Crystal, Space group, Theory, Remark, Volume [Å³/atom], observed
MnV3, Cmmm, GGA-PBE, -, 12.6, -
praseodymium oxyselenide, P-3m1, GGA-PBEsol, -, 18.4, volume 19.57 Å³/atom (diffraction)
Tl3AsSe2S, Cm, GGA-PBEsol, -, 27.1, -
SnMnCa, P4/nmm, CHGNet 0.3.0 (machine-learned potential), not the ground state, 25.1, volume 25.16 Å³/atom (diffraction)
bcc molybdenum, -, EAM (force field), -, 15.6, volume 15.57 Å³/atom (diffraction)
monoclinic InGaO3, C2/m, GGA-PBEsol, -, 12.4, InGaO3 (P63/mmc): volume 11.42 Å³/atom (diffraction)
MgCo2, P63/mmc, EAM (force field), -, 14.6, -
ZnMg3Ge2Si2N8, P1, PET-MAD-S 1.6+D3(BJ) (machine-learned potential), -, 11.0, -
Cd2ZnMg3S3Se3, P31m, SevenNet-0 (machine-learned potential), -, 25.4, -
AgLi3, Fm-3m, GGA-PBEsol, -, 16.4, -
Al2CaGe2, P-3m1, PET-OMat-S (machine-learned potential), -, 21.9, "volume 21.68 Å³/atom (293 K, diffraction)"
calcium magnesium silicide, Pnma, PET-OMAD-S (machine-learned potential), -, 22.3, "volume 22.93 Å³/atom (296 K, diffraction)"